formula & symmetry & method & atomic volume [Å³/atom] & observed \\
\hline
monoclinic KAsS2 & #9 & r²SCAN+rVV10 & 27.6 & - \\
ScAl(PO4)2 & I-4m2 & r²SCAN & 9.7 & - \\
chalcopyrite CuGaTe2 & I-42d & HSE & 27.6 & - \\
tetragonal Ba6Pb2Bi & #107 & r²SCAN & 48.0 & - \\
PdCu4Al2 & R-3m & GGA-PBEsol & 12.6 & - \\
La2SnS4 & Cc & r²SCAN+rVV10 & 24.3 & - \\
rhombohedral Ba4Cu7Si3P13 & #161 & r²SCAN & 18.8 & - \\
trigonal Na2Si(O2)3 & #150 & r²SCAN & 11.8 & - \\
NaMg4(AsO4)3 & I-42d & r²SCAN & 11.1 & volume = 11.18 Å³/atom (293 K, diffraction) \\
cubic BiPtSe & #198 & r²SCAN & 22.9 & - \\
rhombohedral Li3MgPd2Ge2 & #160 & r²SCAN & 14.3 & - \\
orthorhombic InSnSeCl & #31 & vdW-DF3-opt2 & 27.7 & - \\
AlICl6 & P21 & r²SCAN+D4 & 29.2 & volume = 28.75 Å³/atom (diffraction) \\
orthorhombic CsCuO & #63 & HSE & 27.0 & volume = 25.60 Å³/atom (diffraction) \\
trigonal YTiSbO6 & #149 & HSE & 12.4 & - \\
hexagonal ThZnSi & #187 & GGA-PBEsol & 20.4 & - \\